As measured, NiSe2 (Pa-3) has a = 5.96 Å (pyrite).
Q: What does DFT (PBEsol) give for pyrite-type NiSe2 in Pa-3?
A: The lattice constant a is 5.828 Å.

Experiment gives Ca2MgO7Si2 (P-421m) a bulk modulus of 93.5 GPa (powder, synchrotron X-ray diffraction).
Q: What does BEEF-vdW give for åkermanite (Ca$_{2}$MgO$_{7}$Si$_{2}$)?
A: The bulk modulus is 85 GPa.